monoclinic SSeSn (Cm, monoclinic) by r²SCAN+rVV10 → calculated band gap 1.04 eV [lab value: SSeSn (alloy, P-3m1): band gap = 1.59 eV (nanostructure, diffuse reflectance)]
trigonal GaInPSb (P3m1, trigonal), (11-20) surface plane, film thickness 6.3 Å by LDA → calculated band gap 0.60 eV
trigonal Cd2MgS4Zn (P3m1, trigonal), (11-20) surface plane, film thickness 4.0 Å by HSE06@PBE → calculated band gap 3.82 eV
layered hexagonal aluminum nitride, (0001) surface plane, film thickness 6.3 Å by HSE06@PBE → calculated band gap 4.38 eV [lab value: bulk AlN (P63mc): band gap = 6.0 eV (direct)]
monoclinic In2SeTe (Cm, monoclinic), sheet, number of layers: 2 by rev-vdW-DF2 → calculated band gap 0.81 eV
rhombohedral sodium yttrium fluoride (NaYF4) (R-3m, rhombohedral), (11-20) surface plane, film thickness 3.8 Å by HSEsol → calculated band gap 8.45 eV
monoclinic Bi4GeSnTe8 (C2/m, monoclinic) by GLLB-SC → calculated band gap 0.81 eV
Ga2InSe3, sheet by PBEsol → calculated band gap 1.77 eV
rhombohedral SSe5Sn3 (R3, rhombohedral) by r²SCAN → calculated band gap 0.74 eV [lab value: SSe5Sn3 (alloy, P-3m1): optical gap = 1.41 eV (300 K, piezoreflectance)]
α-CrO4Sr2 (I4/mmm, tetragonal) by PBE → calculated band gap 0.00 eV [lab value: CrO4Sr2 (I4/mmm): band gap = 0.3 eV (film, in-plane optical conductivity)]
monoclinic HfO4S4TiZr2 (C2, monoclinic) by r²SCAN → calculated band gap 0.84 eV
Nb2S5 (C2) by r²SCAN (remark: doubtful: it relaxed to a cell whose proportions differ from the given one's by over 8%) → calculated band gap 0.73 eV
phenacite-type germanium nitride, (0001) surface plane, film thickness 6.2 Å by r²SCAN → calculated band gap 1.56 eV
monoclinic CN2Nb2Zr (C2/m, monoclinic) by PBEsol → calculated band gap 0.00 eV
monoclinic Al2As4In3P (Cm, monoclinic), (010) surface plane, film thickness 8.4 Å by HSE03 → calculated band gap 1.78 eV
tetragonal C2Hf3N2Ti (P4mm, tetragonal) by PBE → calculated band gap 0.00 eV
Mg3P2 (P-3m1), (11-20) surface, 10.3 Å film by PBE0@PBE → calculated band gap 2.15 eV [lab value: bulk Mg3P2 (Ia-3): band gap = 1.6 eV (approximate value)]
trigonal Ga2SeTe (P3m1, trigonal), sheet, number of layers: 2 by LDA → calculated band gap 1.03 eV [lab value: GaTe0.5Se0.5 (alloy, monoclinic, C2/m): band gap = 1.8 eV (nanostructure, photoluminescence)]
monoclinic zinc metastannate (ZnSnO3) (C2/m, monoclinic), (001) surface plane, film thickness 17.6 Å by HSE06@PBE → calculated band gap 3.00 eV [lab value: bulk ZnSnO3 (R-3): optical gap = 3.7 eV (at an unstated temperature, by optical absorption)]
orthorhombic AlGa2N3 (Cmc21, orthorhombic) by WC → calculated band gap 2.67 eV [lab value: AlGa2N3 (alloy, P63mc): band gap = 4.09 eV (film, photoluminescence peak)]
orthorhombic GaIn3P2Sb2 (Fmm2, orthorhombic) by PBEsol → calculated band gap 0.00 eV
CuPt-ordered AsGa2P (R3m, rhombohedral) by HSE06@PBE → calculated band gap 1.98 eV [lab value: AsGa2P (alloy, F-43m): band gap = 2.0 eV (300 K)]
Bi2Sb2Se3S3 (Cm) by WC (remark: doubtful: the gap is so narrow that the bands may be crossed or inverted) → calculated band gap 0.14 eV
theta-Al2O3 (C2/m), (001) surface, 16.4 Å film by PBEsol → calculated band gap 2.85 eV [lab value: bulk Al2O3 (θ, C2/m): band gap = 7.4 eV]
Ga8Se5S3 (Cm) by HSE06@PBE → calculated band gap 1.79 eV
NaLiTa2O6 (R3) by revPBE → calculated band gap 4.60 eV
cubic PZT 50/50 (Pb2ZrTiO6) (Fm-3m, cubic) by HSE06 → calculated band gap 3.87 eV
gallium antimonide (GaSb), (10-10) film, ~8 Å thick by GLLB-SC → calculated band gap 0.93 eV
orthorhombic GeNi2Si (Pmn21, orthorhombic), (010) surface plane, film thickness 15.7 Å by LDA → calculated band gap 0.00 eV
monoclinic Si2Sn3 (Cm, monoclinic) by PBE → calculated band gap 0.00 eV
rhombohedral molybdenum disulfide, sheet, number of layers: 4 by revPBE → calculated band gap 0.91 eV
In3GaSc2N6 (Cm) by HSE06 → calculated band gap 2.28 eV